Calculated properties

B3LYP predicts that tetragonal ordered InP₀.₅As₀.₅ (P4̄m2, No. 115) has a computed electronic band gap of 1.09 eV.
HSE06@PBE gives monoclinic Sn₇ZnO₈ (Cm, No. 8) (+2% uniaxial deformation along [100]) a computed electronic band gap of 1.16 eV.
DFT-PBEsol predicts that a 2D slab of ordered HfS₀.₅Se₁.₅ has a computed electronic band gap of 0.45 eV.
rev-vdW-DF2 gives orthorhombic AuBiF₄ (Cmmm, No. 65) a computed electronic band gap of 0.40 eV.
Measurements on unstrained ZrO2 (phase not stated) find a band gap of 5.8 eV. rSCAN predicts that cubic ZrO₂ (Fm3̄m, No. 225) (lattice fixed to that of CeO₂) has a computed electronic band gap of 3.22 eV.
DFT-HSE06 gives rhombohedral ordered Sc₀.₅In₀.₅N (R3̄m, No. 166) a computed electronic band gap of 3.09 eV.
DFT-r2SCAN gives orthorhombic TaVO₅ (Cmmm, No. 65) (under 4.5 GPa pressure) (remark: doubtful: the gap is so narrow that the bands may be crossed or inverted) a computed electronic band gap of 0.03 eV.
Measurements on RbBr (Fm-3m) find an optical gap of 6.6 eV (lowest absorption peak). DFT-PBE predicts that B2 RbBr has a computed electronic band gap of 4.22 eV.
AM05 predicts that trigonal Ti₃Mo₃CN₅ (P3m1, No. 156) has a computed electronic band gap of 0.00 eV.
HSE06@PBE predicts that a sheet of Cd3Pb2SiCl18 (on the lattice of Zn3Pb2SiCl18) has a computed electronic band gap of 2.75 eV.
DFT-PBE predicts that Sn2GeSi5 (R3m) (+2% biaxial strain in the (100) plane, other dimensions held) has a computed electronic band gap of 0.00 eV.
In the lab, unstrained SiO2 (quartz, P3121) shows a band gap of 9.0 eV (approximate). PBE0@PBE predicts that α-quartz SiO2 (P3221) (+2% biaxial strain in the (0001) plane) has a computed electronic band gap of 8.17 eV.
When PtS (tetragonal, B17, P42/mmc) is measured, the band gap is 0.64 eV (polycrystal, thermal gap, p-type). HSE06@PBE predicts that cooperite (PtS) (under biaxial strain of +1% in the (001) plane) has a computed electronic band gap of 1.63 eV.
DFT-PBEsol gives hexagonal K₃P (P6₃/mmc, No. 194) a computed electronic band gap of 0.25 eV.
DFT-PBE predicts that orthorhombic ordered Ta₀.₅Nb₀.₅N (Pmm2, No. 25) (under biaxial strain of +2.4% in the (100) plane) has a computed electronic band gap of 0.00 eV.
DFT (LDA) gives tetragonal BaCdAsF (P4/nmm, No. 129) a computed electronic band gap of 0.83 eV.
Measurements on BaTiO3 (perovskite) find a band gap of 3.2 eV (approximate, undoped). PW91 gives monoclinic BaTiO₃ (Pm, No. 6) (under biaxial strain of +1.5% in the (001) plane) a computed electronic band gap of 1.82 eV.
In experiments on unstrained LaScO3 (Pnma), the band gap is 6.0 eV (onset of optical conductivity). DFT-r2SCAN predicts that rhombohedral LaScO₃ (R3̄c, No. 167) (lattice fixed to that of LaLuO₃) has a computed electronic band gap of 4.34 eV.
DFT-PBE predicts that rhombohedral RuCoNi₂Si₈ (R3m, No. 160) ([11̄00], [0001] shear strain component = +1.5%) has a computed electronic band gap of 0.00 eV.
HSE06@PBE gives GeSi2N4 (Cc) a computed electronic band gap of 4.70 eV.
HSE06+D3(BJ) gives a sheet of GeSnI4 (+1.5% biaxial strain in its plane) a computed electronic band gap of 2.47 eV.
DFT-r2SCAN gives W2Ti2C3Si (P-3m1) (+2.4% shear strain between [11-20] and [1-100]) a computed electronic band gap of 0.00 eV.
Experimentally, LiF (Fm-3m) has a band gap of 13.6 eV (direct, at zone centre). PBE0 gives wurtzite LiF (P6₃mc, No. 186) a computed electronic band gap of 10.74 eV.
Experiment gives In0.5Ga0.5N (alloy, wurtzite, P63mc) a band gap of 1.75 eV (film, 295 K, optical absorption). r2SCAN+rVV10 predicts that hexagonal ordered In₀.₅Ga₀.₅N (P6₃mc, No. 186) (under 2 GPa pressure) has a computed electronic band gap of 0.62 eV.
DFT-PBEsol gives rhombohedral ordered GeTe₀.₅Se₀.₅ (R3m, No. 160) (ε_biax = -3% in the (0001) plane, all other strains zero) a computed electronic band gap of 0.00 eV.
DFT (LDA) gives hexagonal SrLi₉Co₂ (P6/mmm, No. 191) a computed electronic band gap of 0.00 eV.
PBE+D3(BJ) gives rhombohedral ordered AlTe₀.₅Se₀.₅ (R3m, No. 160) (lattice fixed to that of Ga₂TeSe) a computed electronic band gap of 0.77 eV.
rSCAN predicts that tetragonal HfSi₃O₈ (P4̄m2, No. 115) has a computed electronic band gap of 5.23 eV.
mBJ predicts that orthorhombic Al₂B₂N₃As (Pmm2, No. 25) has a computed electronic band gap of 1.92 eV.
DFT-HSE06 gives Pb2SnTiO6 (P4/mmm) a computed electronic band gap of 3.05 eV.
DFT-r2SCAN predicts that trigonal Sb₅GaN₄As₂ (P31m, No. 157) (remark: doubtful: the gap is so narrow that the bands may be crossed or inverted) has a computed electronic band gap of 0.12 eV.
DFT-HSE06 predicts that monoclinic ordered Sc₀.₂₅In₀.₅Ga₀.₂₅N (Cm, No. 8) has a computed electronic band gap of 2.10 eV.